Within PBE, As2K2PbV (space group Ibam, #72) is found to have a volume of 30 Å³/atom.
Within PET-OMAD-S (machine-learned potential), N3V2Zr (space group I4/mmm, #139) is found to have a volume of 10 Å³/atom.
Mo2S3Se5W2 (space group P3m1, #156) (-1.6% (0001) biaxial strain) was studied in PET-OMAD-S+D3(BJ) (machine-learned potential), where its volume equals 17 Å³/atom.
O6Sn3Ti (space group P4/mmm, #123) was studied in SevenNet-0 (machine-learned potential), where its volume equals 13 Å³/atom.
FeB-type TiSi (space group Pnma) (+0.8% uniaxial strain along [010]) was studied in PET-OMat-S (machine-learned potential), where its volume equals 15 Å³/atom.
When unstrained NaNO3 (R-3c) is measured, the volume is 12.69 Å³/atom (diffraction). Within PET-OMAD-S (machine-learned potential), nitratine (sodium nitrate) (space group R-3c, #167) (-1.2% (0001) biaxial strain) is found to have a volume of 12 Å³/atom.
Within CHGNet 0.3.0 (machine-learned potential), Si4TiV (space group P2/c, #13) (ε_[100] = +2%, uniaxial) is found to have a volume of 13 Å³/atom.
Within MACE-MPA-0 (machine-learned potential), CeGeNi4 (space group Cmmm, #65) is found to have a volume of 14 Å³/atom.
Experimentally, unstrained CuSe (P63/mmc) has a volume of 19.31 Å³/atom (diffraction). Within PET-OMAD-S (machine-learned potential), klockmannite copper monoselenide (space group P63/mmc, #194) (+2.4% (0001) biaxial strain) is found to have a volume of 20 Å³/atom.
cubic antiperovskite INa3O (+1.2% (001) biaxial strain) was studied in RPBE, where its volume equals 23 Å³/atom.
Within LDA, AlGaLu2O6 (space group P-6m2, #187) is found to have a volume of 11 Å³/atom.
Within PBEsol, Ge4S7Se (space group R3m, #160) is found to have a volume of 19 Å³/atom.